Calculations on a sheet of BiSbSe2Te (space group R3m) (3 layers) with TPSS yield a valence band maximum below the vacuum level of 5.3 eV.
Calculations on a nanosheet of rhombohedral GeGaSbTe4 (space group R3m, rhombohedral) (1-layer) with optB88-vdW (remark: doubtful) yield a valence band maximum below the vacuum level of 5.2 eV.
With PBE, we obtain for a nanosheet of hexagonal WS2 (space group P63/mmc, hexagonal) (1-layer) a valence band maximum below the vacuum level of 5.6 eV. Measurements on WS2 (R3m) find an ionisation energy of 5.74 eV (film, 1 layer).
With HSE06@PBE, we obtain for the (11-20) face of trigonal InAl2N3 (space group P3m1, trigonal) (slab thickness = 6.5 Å) a valence band maximum below the vacuum level of 6.2 eV.
Calculations on the (100) face of layered perovskite KLaTiO4 (slab thickness = 9.5 Å) with HSE06 yield a valence band maximum below the vacuum level of 5.4 eV.
Calculations on the (10-10) face of trigonal Sc2InN3 (space group P-3m1, trigonal) (slab thickness = 8.4 Å) with rev-vdW-DF2 yield a valence band maximum below the vacuum level of 3.9 eV.
Calculations on the (100) surface of Si2CGe (space group Pmn21) (6.9 Å film) with LDA yield a valence band maximum below the vacuum level of 5.0 eV.
Calculations on the (100) face of orthorhombic Ga2AlAs2Sb (space group Pmn21, orthorhombic) (slab thickness = 4.1 Å) with LDA yield a valence band maximum below the vacuum level of 5.3 eV.
With r2SCAN+D3(BJ), we obtain for a nanosheet of orthorhombic MoSSe (space group Pnma, orthorhombic) (1-layer) a valence band maximum below the vacuum level of 5.8 eV.
With r2SCAN, we obtain for the (100) face of orthorhombic CsCNS (space group Pnma, orthorhombic) (slab thickness = 8.2 Å) a valence band maximum below the vacuum level of 5.7 eV.
Calculations on a nanosheet of monoclinic As2Te3 (space group C2/m, monoclinic) (3-layer slab) with LDA yield a valence band maximum below the vacuum level of 4.9 eV.
With PBEsol, we obtain for the (111) face of cubic Cs2SeBr6 (space group Fm-3m, cubic) (slab thickness = 12.3 Å) a valence band maximum below the vacuum level of 6.2 eV.
Calculations on the (110) face of tetragonal MgMnN2 (space group I-42d, tetragonal) (slab thickness = 6.4 Å) with PBEsol (remark: doubtful) yield a valence band maximum below the vacuum level of 4.1 eV.
With PBE, we obtain for the (11-20) face of rhombohedral Al4C3 (slab thickness = 6.7 Å) a valence band maximum below the vacuum level of 4.7 eV.
With PBE0@PBE, we obtain for the (010) face of monoclinic Cd3HgZnTe5 (space group Cm, monoclinic) (slab thickness = 4.5 Å) a valence band maximum below the vacuum level of 6.1 eV.
With rSCAN, we obtain for the (100) face of o-HfO2 (space group Pca21, orthorhombic) (slab thickness = 10.4 Å) a valence band maximum below the vacuum level of 7.5 eV.